First-principles data

Within MACE-MPA-0 (machine-learned potential), W4Re (R-3m) is found to have a volume of 15.8 Å³ per atom.
The (010) surface of MoAg (P21/m) (6.1 Å film) was studied in DFT-PBEsol, where its work function equals 4.59 eV.
CoLiAs (P4/nmm, tetragonal) was studied in DFT-PBEsol, where its lattice constant a equals 3.691 Å, its lattice constant c equals 6.068 Å, its density equals 5.656 g/cm³, its mean distance to the nearest neighbour equals 2.431 Å and its shortest distance between two atoms equals 2.318 Å.
GaInTe2 (I222, orthorhombic) was studied in DFT (LDA), where its volume equals 27.8 Å³ per atom.
A 2D form of ReWNbS6 (Cm, monoclinic) (1-layer slab) was studied in DFT (LDA) (remark: doubtful: it includes the strain energy of another functional's geometry), where its formation energy equals -0.99 eV per atom.
a (001)-oriented KSbSe2 surface (P2/c, monoclinic) (6.3 Å thick film) was studied in HSE06@PBE, where its ionization energy equals 5.32 eV.
The (11-20) surface of GaSe (P63/mmc) (13.4 Å film) was studied in DFT-r2SCAN, where its work function equals 4.98 eV. As measured, GaSe (P-6m2) has a work function of 5.2 eV (ultraviolet photoemission in ultrahigh vacuum).
A sheet of Al4Te2SeS was studied in DFT-r2SCAN (remark: doubtful: the cell and its end members may not have kept one structure), where its energy of mixing from Al2TeSe and Al2TeS as such sheets equals -0.893 meV/atom.